Q: What does r2SCAN on r2SCAN+rVV10 geometries give for a surface Si atom (bonded to 3 Co and 3 Si, and to C of the adsorbate; level with the adsorbate-free surface's top heavy atom) beside reacted GaEt3 (split into C4H10Ga (on Co and Si) and C2H5 (on Si)) on clean CoSi2(111) with the surface stacking sequence Si/Co/Si (adsorption density 0.91 nm⁻²) (remark: other products may be lower)?
A: The Bader charge on Si in the ground state is 1.04 e and the Bader charge on Si in the core-hole state, including the charge of the hole is -0.03 e.

Q: What does r2SCAN + transition-state theory give for an O vacancy in amorphous In-Ga-Zn oxide (In:Ga:Zn = 5:1:6) (remark: a learned potential made the glass; not checked against measurements)?
A: The sample-to-sample standard deviation of the diffusion activation energy, charge +2, 100–400 °C is 0.24 eV.

Q: What does harmonic transition-state theory on r2SCAN+rVV10//rev-vdW-DF2 give for HI* + O* → OH* + I* on Ru(0001) (remark: the same calculation in rev-vdW-DF2 missed its lab check on barriers)?
A: The log10 of the site-normalized forward rate constant in s⁻¹ at unit coverages, 200 °C is 12.1, the log10 of the site-normalized forward rate constant in s⁻¹ at unit coverages, 300 °C is 12.1, the log10 of the site-normalized forward rate constant in s⁻¹ at unit coverages, 400 °C is 12.1 and the lg(k_rev/s⁻¹) at 300 °C, site-normalised, unit coverages is -2.5.

Q: What does PBEsol (partly with r2SCAN force constants) + T-matrix and Boltzmann transport give for indium-site manganese in zinc blende InP (RTA at 300 K, q = -1, S = 5/2, n_def = 1×10²⁰ cm⁻³, without phonon–carrier scattering) (remark: the same calculation in r2SCAN missed its lab check on dopants that give free carriers; the defect's scattering is probably a little low; leaves out scattering by the defect's spin or reorientation; the change in the bonds probably reaches beyond the atoms calculated)?
A: The 50% accumulation frequency of the lattice thermal conductivity is 1.2 THz and the mean free path below which phonons carry 50% of the heat is 540 nm.

Q: What does rev-vdW-DF2 give for CH3CH adsorbed on Rh(211)?
A: The Bader charge on the adsorbate (net) is -0.14 e, the work function change upon adsorption at one adsorbate per 1.07 nm² is -0.29 eV and the highest harmonic vibrational frequency of the adsorbate is 2968 cm-1.

Task: estimate the r2SCAN result for an O atom (neighbours Ga at 1.82 Å (which has 3 O), Ga at 1.86 Å (5 O), In at 2.11 Å (6 O); 3.04 Å from the defect) at an O vacancy (charge +1; the missing O was bonded to 1 Ga and 2 Zn; nearest metals Ga at 1.8 Å, Zn at 2.0 Å, Zn at 2.3 Å, Ga at 3.2 Å and Ga at 3.5 Å) in a-InGaZnO (In:Ga:Zn = 1:4:1) (remark: a learned potential made the glass; this form is never the stable one in HSE06).
Answer: s-projected atomic spin population (PAW sphere) 0.005 electrons and p-orbital spin population in the atom's PAW sphere 0.031 electrons

Task: estimate the HISS result for low-density amorphous InGaZnO4 (4.75 g/cm³) with one O atom replaced by N (oxygen position formerly bound to one gallium (1.82 Å) and two indium atoms (2.07, 2.17 Å)) (remark: a learned potential made the glass; not checked against measurements, and a related check on crystals missed; one site in one model).
Answer: (1+/1−) CTL below the CBM 1.45 eV and (1+/1−) CTL above the VBM 2.16 eV

Task: estimate the LAK ΔSCF on r2SCAN geometries result for an O atom (of a hydroxyl; neighbours Zn at 1.93 Å (which has 4 O), Zn at 2.20 Å (4 O), In at 2.37 Å (3 O); H at 0.994 Å; 0.99 Å from the defect) at interstitial H (charge -1; as a hydroxyl; nearest metals Zn at 2.5 Å, Zn at 2.5 Å, In at 2.6 Å, In at 2.9 Å and In at 3.0 Å) in a-InGaZnO (In:Ga:Zn = 4:2:3) (remark: a learned potential made the glass; it may ionize in a larger cell; metals trap two of the electrons, and in HSE06 such forms are almost never as stable as charge +1; without the cell's charged background, about 0.2 eV higher per unit of positive charge).
Answer: O 1s core-level binding energy shift relative to the O average in the defect-free film 1.12 eV

Task: estimate the rev-vdW-DF2//r2SCAN+rVV10 result for the reaction Zr* + F* + SiBr4(g) → ZrBr* + SiFBr3(g) at a top Zr atom (originally bonded to already come out onto the surface, 6.4 Å from its site, and has 6 F) on fluorinated monoclinic ZrO2(-111) surface at a F coverage of 18.0 nm⁻² (1.33 nm² supercell with the surface rebuilt) (remark: not checked against measurements; a state may be metastable; the surface has many rebuilt forms, and lower ones may exist; the surface is metastable, as it has a lower form).
Answer: reaction energy ΔE for taking up the ligand -0.22 eV

Task: estimate the HSE06 ΔSCF on r2SCAN geometries result for arsenic-site sulfur in zinc blende GaAs (F-43m) (charge +1, atom: Ga with 3 As at 2.44 Å and 1 S at 2.49 Å, 2.5 Å from the defect) (remark: such values missed their lab check, which had only other elements; one k-point can split like atoms by about 0.3 eV).
Answer: Ga 2p core-level binding energy shift from the defect-free crystal 0.65 eV

Q: What does r2SCAN+rVV10 on rescaled r2SCAN geometries give for I trapped at a vacancy of N in TiN (Fm-3m) (I adjacent to 6 Ti and 12 N, including the cost of creating the vacancy, HI as I source with H2 as by-product, elemental reservoir for the removed N) (remark: not checked against measurements; the small cell strains the trapped impurity, raising its energy)?
A: The solution energy E_sol excluding zero-point energy is 11.60 eV and the solution energy with zero-point vibrational energy (ZPVE) evaluated at the r2SCAN level is 11.63 eV.

Q: What does optB88-vdW//r2SCAN+rVV10 give for the reaction [C4H3N]H* + Hf(NMe2)4 → [C4H3N]Hf(NMe2)3* + HNMe2 (Hf(NMe2)4 = tetrakis(dimethylamido)hafnium) at a full inhibitor layer of pyrrole (bound by pyrrole → C4H4N* + ½ H2; 4.7 per nm²), less one molecule per cell, on clean (110) facet of W (1.48 nm² supercell) (remark: not checked against measurements)?
A: The TS energy relative to separated reactants is -0.82 eV, the activation barrier from the adsorbed state is 0.50 eV, the reaction energy from the separated reactants to the adsorbed products is -1.17 eV and the ΔEr for non-interacting reactants going to non-interacting products is -0.93 eV.

Q: What does PBE0-D3(BJ)//ωB97X-D3(BJ) give for the precursor complex in the gas-phase ligand metathesis of IrF6 with SiH3N(CH3)2 yielding Ir(N(CH3)2)F5 and SiH3F (S = 3/2) (remark: not checked against measurements; strong spin-orbit coupling is left out)?
A: The H(298 K) − ΣH(free reactants, 298 K) is -118.6 kJ mol⁻¹.

Q: What does rev-vdW-DF2 give for CH3NC(CH3)NCH* + O* -> CH3NC(CH3)NC* + OH* on Ir (111)?
A: The C-H separation at the saddle point for the dissociating bond is 1.33 Å, the H-O separation at the saddle point for the nascent bond is 1.28 Å, the modulus of the imaginary harmonic frequency of the transition structure on a rigid slab is 1468 cm-1, the total net Bader charge of the adsorbed species in the TS geometry is -0.87 e and the change in forward activation energy on including zero-point energy is -0.15 eV.

Q: What does ωB97M-V//ωB97X-D3(BJ) give for the gas-phase dissociation TiEtCl2⁺ → TiEtCl + Cl⁺ (remark: not checked against measurements)?
A: The D(0 K) is 10.03 eV.

Task: estimate the r2SCAN result for YMgTl (P-62m).
Answer: cell parameter a 7.543 Å and lattice parameter c 4.627 Å
As measured, it has a = 7.505, c = 4.598 Å (diffraction).

Q: What does HISS give for a vacancy on the oxygen sublattice in monoclinic HfO2 (O site with 4 Hf ligands, mean bond length 2.20 Å, net spin moment 1 μB when the charge is +1 and 0 μB when it is 0, metastable geometry at charge +1) (remark: such values missed their lab check)?
A: The luminescence band width at 0 K for capture of an electron by the defect with charge +1 is 0.49 eV.

Q: What does ωB97M-V//ωB97X-D3(BJ) give for the gas-phase dissociation RhCl(PF3)⁻ → Rh(PF3)⁻ + Cl (remark: not checked against measurements; unsure, as CCSD(T) disagrees)?
A: The D(0 K) is 5.03 eV.

Task: estimate the LAK on r2SCAN geometries result for an O atom (of a hydroxyl; neighbours Zn at 2.09 Å (which has 4 O), In at 2.24 Å (6 O), In at 2.26 Å (6 O); H at 0.976 Å; 0.98 Å from the defect) at interstitial H (charge -1; as a hydroxyl; nearest metals Zn at 2.2 Å, Zn at 2.3 Å, In at 2.5 Å, In at 2.6 Å and In at 2.6 Å) in amorphous In-Zn-O with In:Zn = 1:3 (remark: such values missed their lab check; a learned potential made the glass; it may ionize in a larger cell; metals trap two of the electrons, and in HSE06 such forms are almost never as stable as charge +1; includes a lasting rearrangement of the glass).
Answer: C_Q (e²qQ/h) of ¹⁷O -6.37 MHz and electric-field-gradient (EFG) asymmetry η 0.15

Task: estimate the a collision-limit estimate on r2SCAN-D4//PBE0-D3(BJ) result for the gas-phase reaction IrCp(CO)(SMe2) → IrCp(SMe2) + CO (remark: not checked against measurements; a ground state's spin is unsure).
Answer: log10 of the upper-bound first-order rate constant (s⁻¹) in the high-pressure limit at 200 °C -14.7, log10 of the upper-bound first-order rate constant (s⁻¹) in the high-pressure limit at 300 °C -8.9 and log10 of the upper-bound first-order rate constant (s⁻¹) in the high-pressure limit at 400 °C -4.8

Task: estimate the r2SCAN result for O at the asymmetric 35.4° grain boundary (1 -4 1)/(-11 -4 5) (Σ27) in fcc Cu (lowest arrangement found, 4.92 solute atoms per nm²) (remark: the solute changed the boundary's structure; a lower structure may exist).
Answer: nearest-neighbour O–Cu spacing (minimum) 1.95 Å, average Bader partial charge on solute oxygen atoms -1.11 e and average volume of the Voronoi polyhedra around the O solute atoms 9.8 Å3

Q: What does r2SCAN give for interstitial K in a-SiCN:H with 21 at.% H (q = +1, mean over supercells) (remark: the glass is a bond-switching model; the guest binds to a flaw of the glass in some cells)?
A: The QTAIM charge of K at the start of migration is 0.85 e, the net spin moment at the initial site of the migration path is 0 μ_B, the nearest-neighbor distance of K in the initial state of migration is 2.58 Å and the initial-state strain energy of the glass matrix for migration is -0.39 eV.

Q: What does RPBE+D4 give for interstitial O at the coincidence interface of B20 CoSi(001) with two sheets of graphene (one solute atom per 0.77 nm², matched at 4:15 surface cells, rotated by 15°, graphene strained by 0.8% and -3%) (remark: not checked against measurements; an idealized interface, with no sites tried inside the graphene; the interface was relaxed in a higher electronic state)?
A: The E_seg at the most stable site, relative to a bulk CoSi interstitial site (negative = bound) is -4.04 eV.

Task: estimate the DD-PBE0 on HSE06 geometries result for silicon-site arsenic adjacent to an interstitial nitrogen atom in 4H-SiC (4H polytype, charge +1, spin 1/2, on the quasi-cubic site of Si, about C1 symmetry, nucleus: Si with 1 N at 1.72 Å and 3 C at 1.84 to 1.91 Å, 2.52 Å from the atom with the most spin, mean of 2 alike).
Answer: Voronoi atomic spin population ρ 0.025 electrons